Formula; Space group; Case; measured; Theory; Remark; Result
cubic InPt4La; F-43m; -1% biaxial strain in the (001) plane; -; DFT (PBEsol); -; "density 15.55 g cm⁻³; avg. NN distance r_NN 2.816 Å; smallest first-neighbour distance of platinum 2.654 Å; longest center-to-vertex distance in the Pt coordination polyhedron 2.714 Å; strain perpendicular to the (001) plane 1.215 %"
CsCl-type TiAu; -; -; a = 3.254 Å (diffraction); DFT (PBE); -; "density 11.60 g cm⁻³; avg. NN distance r_NN 2.834 Å; unit cell dimension a 3.273 Å; average nearest-neighbor distance at the 8-coordinate Ti site 2.834 Å"
Sc4GaAlAs6; P3m1; -; -; DFT (PBEsol); -; "density 3.855 g cm⁻³; avg. NN distance r_NN 2.543 Å; unit cell dimension a 4.214 Å; c-axis length 20.33 Å; average nearest-neighbor distance at the 4-coordinate Sc site 2.587 Å"
rhombohedral HfMg2SiO6; R3; -; -; DFT (PBE); -; "density 5.701 g cm⁻³; avg. NN distance r_NN 1.895 Å; unit cell dimension a 5.091 Å; c-axis length 13.67 Å; average nearest-neighbor distance at the 6-coordinate Hf site 2.094 Å"
monoclinic Co3NiRu2Ta2; C2/m; -; -; DFT (PBEsol); -; "density 13.13 g cm⁻³; avg. NN distance r_NN 2.611 Å; unit cell dimension a 9.025 Å; cell length b 5.257 Å; c-axis length 5.226 Å; lattice parameter β (conventional cell) 125.3 deg"
SrO; P4/nmm; -; SrO (rock salt, Fm-3m): density = 4.99 g/cm³ (300 K, X-ray density); r2SCAN+D3(BJ); -; "density 5.289 g cm⁻³; avg. NN distance r_NN 2.449 Å; unit cell dimension a 4.407 Å; c-axis length 3.350 Å; average nearest-neighbor distance at the 4-coordinate Sr site 2.449 Å"
monoclinic In2B3N3As2; Cm; at 5 GPa; -; DFT (PBE); -; "density 5.715 g cm⁻³; avg. NN distance r_NN 1.743 Å; mean distance between the As site and its first-shell neighbors 2.100 Å"
nitratine (NaNO3); -; -; density = 2.26 g/cm³ (trigonal, single crystal), a = 5.07, c = 16.822 Å; DFT (PBEsol); -; "density 2.275 g cm⁻³; avg. NN distance r_NN 1.488 Å; unit cell dimension a 5.113 Å; average nearest-neighbor distance at the 6-coordinate Na site 2.395 Å"
cubic SnCdAgMg; F-43m; -; -; DFT (PBEsol); -; "density 7.192 g cm⁻³; avg. NN distance r_NN 3.009 Å; unit cell dimension a 6.949 Å; average nearest-neighbor distance at the 8-coordinate Cd site 3.009 Å"
rhombohedral ordered Cd0.5Zn0.5S; R3m; -; -; DFT (PBEsol); -; "density 4.580 g cm⁻³; avg. NN distance r_NN 2.371 Å; unit cell dimension a 3.941 Å; c-axis length 19.56 Å; average nearest-neighbor distance at the 4-coordinate S site 2.427 Å"
cubic PdBe5; F-43m; +1% biaxial strain in the (110) plane; unstrained PdBe5 (phase not stated): density = 4.67 g/cm³ (X-ray density); DFT (PBE); -; "density 4.607 g cm⁻³; avg. NN distance r_NN 2.240 Å; smallest first-neighbour distance of beryllium 2.108 Å; longest center-to-vertex distance in the Be coordination polyhedron 2.619 Å; strain perpendicular to the (110) plane -0.371 %"
tetragonal TaBiCa2O6; I4/m; -; -; DFT (LDA); -; "density 6.904 g cm⁻³; avg. NN distance r_NN 2.094 Å; unit cell dimension a 5.707 Å; c-axis length 8.360 Å; average nearest-neighbor distance at the 4-coordinate Ca site 2.463 Å"
rock-salt HfC; -; -2.4% biaxial strain in the (001) plane; unstrained HfC (NaCl type, Fm-3m): density = 12.6 g/cm³; DFT (PBE); -; "density 13.10 g cm⁻³; avg. NN distance r_NN 2.268 Å; smallest first-neighbour distance of hafnium 2.268 Å; longest center-to-vertex distance in the Hf coordination polyhedron 2.348 Å; strain perpendicular to the (001) plane 1.038 %"
tetragonal VHfBa2O6; P4/mmm; -; -; DFT (PBE); -; "density 7.241 g cm⁻³; avg. NN distance r_NN 2.175 Å; unit cell dimension a 4.113 Å; c-axis length 8.135 Å; average nearest-neighbor distance at the 6-coordinate V site 2.017 Å"
LuTaO4; P-4m2; -; LuTaO4 (phase not stated): density = 9.75 g/cm³; DFT (PBE); -; "density 10.18 g cm⁻³; unit cell dimension a 3.565 Å"
tetragonal Al4PbSrTe8; P422; -; -; DFT (PBE); -; "density 5.038 g cm⁻³; avg. NN distance r_NN 2.774 Å; unit cell dimension a 8.333 Å; c-axis length 6.758 Å; average nearest-neighbor distance at the 8-coordinate Sr site 3.527 Å"
triclinic HFeSe2; P-1; -; -; DFT (PBE); -; "density 5.278 g cm⁻³; avg. NN distance r_NN 2.078 Å; unit cell dimension a 5.954 Å; cell length b 5.960 Å; c-axis length 8.127 Å; mean distance between the Se site and its first-shell neighbors 2.220 Å"
hexagonal WSi2; P6222; -; density = 10.12 g/cm³ (CrSi2 type (C40), X-ray density), a = 4.614, c = 6.414 Å (hexagonal); DFT (PBE); -; "density 9.754 g cm⁻³; avg. NN distance r_NN 2.579 Å; unit cell dimension a 4.615 Å; c-axis length 6.645 Å; minimum pair distance r_min around W sites 2.591 Å"
tetragonal Al2Zn2Rb; I4/mmm; -; -; DFT (LDA); -; "density 4.115 g cm⁻³; avg. NN distance r_NN 2.770 Å; unit cell dimension a 4.476 Å; c-axis length 10.89 Å; average nearest-neighbor distance at the 16-coordinate Rb site 3.493 Å"
Ta2WGe6; C222; -; -; DFT (PBE); -; "density 11.24 g cm⁻³; avg. NN distance r_NN 2.661 Å; unit cell dimension a 4.958 Å; cell length b 8.656 Å; c-axis length 6.757 Å; average nearest-neighbor distance at the 10-coordinate Ta site 2.799 Å"
fluorite-type SrCl2; Fm-3m; -; density = 3.052 g/cm³ (fluorite, 300 K, X-ray density), a = 6.994 Å (cubic); DFT (PBE); -; "density 3.018 g cm⁻³; avg. NN distance r_NN 3.048 Å; unit cell dimension a 7.039 Å; average nearest-neighbor distance at the 4-coordinate Cl site 3.048 Å"
tetragonal ordered Ba0.5Ca0.5SnO3; P4/mmm; -; -; DFT (PBE); -; "density 6.057 g cm⁻³; avg. NN distance r_NN 2.217 Å; unit cell dimension a 4.123 Å; c-axis length 8.238 Å; average nearest-neighbor distance at the 12-coordinate Ca site 2.872 Å"
tetragonal FeLiP; P4/nmm; -; a = 3.692, c = 6.031 Å (powder X-ray diffraction); DFT (PBE); -; "density 3.900 g cm⁻³; avg. NN distance r_NN 2.346 Å; unit cell dimension a 3.691 Å; c-axis length 5.860 Å; average nearest-neighbor distance at the 4-coordinate Fe site 2.211 Å"
rhombohedral Al2GaLuO6; R3; -; -; DFT (PBEsol); -; "density 6.579 g cm⁻³; avg. NN distance r_NN 1.921 Å; unit cell dimension a 5.034 Å; c-axis length 13.62 Å; average nearest-neighbor distance at the 6-coordinate Lu site 2.223 Å"
tetragonal Ni4Cr; I4/m; -; -; DFT (PBEsol); -; "density 9.153 g cm⁻³; avg. NN distance r_NN 2.432 Å; unit cell dimension a 5.505 Å; c-axis length 3.434 Å; average nearest-neighbor distance at the 12-coordinate Cr site 2.445 Å"
tetragonal HfPbO3; P4mm; -; -; rev-vdW-DF2; -; "density 10.11 g cm⁻³; avg. NN distance r_NN 2.150 Å; unit cell dimension a 4.123 Å; c-axis length 4.188 Å; mean distance between the Hf site and its first-shell neighbors 1.997 Å"
Fe2W; P63/mmc; -; a = 4.727, c = 7.704 Å (hexagonal); DFT (PBEsol); doubtful; "density 13.90 g cm⁻³; avg. NN distance r_NN 2.417 Å; unit cell dimension a 4.618 Å; c-axis length 7.648 Å; average nearest-neighbor distance at the 16-coordinate W site 2.748 Å"
rhombohedral PtRh; R-3m; -; -; DFT (LDA); -; "density 17.60 g cm⁻³; avg. NN distance r_NN 2.703 Å; unit cell dimension a 2.716 Å; average nearest-neighbor distance at the 12-coordinate Rh site 2.709 Å"
orthorhombic TaScO4; Cmc21; -; -; DFT (r2SCAN); -; "density 6.317 g cm⁻³; avg. NN distance r_NN 1.957 Å; unit cell dimension a 3.733 Å; cell length b 15.65 Å; c-axis length 5.219 Å"
orthorhombic GaIn2N3; Cmc21; -; -; DFT (PBE); -; "density 6.523 g cm⁻³; avg. NN distance r_NN 2.043 Å; unit cell dimension a 10.39 Å; cell length b 5.994 Å; c-axis length 5.581 Å; average nearest-neighbor distance at the 4-coordinate Ga site 1.978 Å"
tetragonal SnZnO2; P4/nmm; -; -; PBE+D3(BJ); -; "density 6.044 g cm⁻³; avg. NN distance r_NN 2.074 Å; unit cell dimension a 3.879 Å; c-axis length 7.890 Å; average nearest-neighbor distance at the 4-coordinate Zn site 2.016 Å"
orthorhombic TiSi3O8; Fmm2; -; -; DFT (r2SCAN); -; "density 1.874 g cm⁻³; avg. NN distance r_NN 1.625 Å; unit cell dimension a 5.376 Å; cell length b 12.79 Å; c-axis length 13.41 Å; average nearest-neighbor distance at the 4-coordinate Ti site 1.797 Å"